When orthorhombic perovskite CaIrO₃ is calculated with r2SCAN, the formation energy is -1.83 eV/atom.
We ran r2SCAN on a dilute Ru solute in Ta2N (P-31m) and found that its solution energy of Ru on the Ta site is 1.86 eV, its ΔH_sol(Ru on Ta site) at saturation is 2.33 eV, its Ru_Ta defect relaxation volume ΔV_rel is -2.2 Å³ and its solute–vacancy binding energy of Ru substituting for Ta is 1.20 eV.
We ran HSE06 on dehydroxylated pyrophyllite (Al2Si4O11) (P-1) and found that its computed direct band gap is 6.13 eV.
When a (010)-oriented triclinic ZrAs₂O₇ surface (P1̄) is calculated with r2SCAN, the specific surface energy is 0.47 J/m^2.
We ran r2SCAN+rVV10 on tetragonal Hf₂Te (P4/nmm) and found that its area-normalized exfoliation energy is 29.4 meV Å⁻² and its E_exf (no vdW term) is 7.7 meV Å⁻².
When cubic Ag₃GeO₄ (P4̄3n) is calculated with r2SCAN, the atomic volume is 13.7 Å3/atom.
We ran r2SCAN on monoclinic Cs₁₀AgBiCu₄Nb₄Te₂₀ (C2) and found that its D_calc is 4.87 g/cc, its E_hull (compound itself excluded from the hull) is 37 meV/atom and its atomisation energy per atom is 3.25 eV/atom.
We ran r2SCAN on a (0001)-oriented corundum-type Ga₂O₃ surface and found that its valence band maximum below the vacuum level is 7.01 eV.
When monoclinic CuSiO₃ (P2/m) is calculated with r2SCAN+U, the atomic volume is 12.6 Å3/atom. In experiments on CuSiO3 (R-3), the volume is 15.50 Å³/atom (diffraction).
We ran r2SCAN+U on monoclinic PbCdV₂O₈ (C2/m) and found that its elastic shear modulus is 34 GPa and its E is 87 GPa.
When tetragonal YO(OH) (I4/m) is calculated with r2SCAN, the elastic shear modulus is 19 GPa and the E is 52 GPa.
We ran r2SCAN on orthorhombic CuAl₂PN₄ (Pmc2₁) and found that its elastic shear modulus is 119 GPa and its E is 302 GPa.
When triclinic Cu₇Al₂O₁₀ (P1̄) is calculated with r2SCAN+U+rVV10, the magnetization M is 0.00 Bohr magnetons per atom.
When rhombohedral Tl₃SrHgTa₃O₁₄ (R3̄m) is calculated with r2SCAN+rVV10, the E_hull (compound itself excluded from the hull) is 14 meV/atom.
We ran r2SCAN+U on ZnNiMnO4 (Imma) and found that its D_calc is 5.67 g/cc and its E_hull (compound itself excluded from the hull) is 20 meV/atom.
We ran PBEsol on hexagonal HgZr₄N₃ (P6₃/mmc) and found that its D_calc is 8.84 g/cc, its E_hull (compound itself excluded from the hull) is 6 meV/atom and its density of states at the Fermi energy is 0.40 per eV per atom.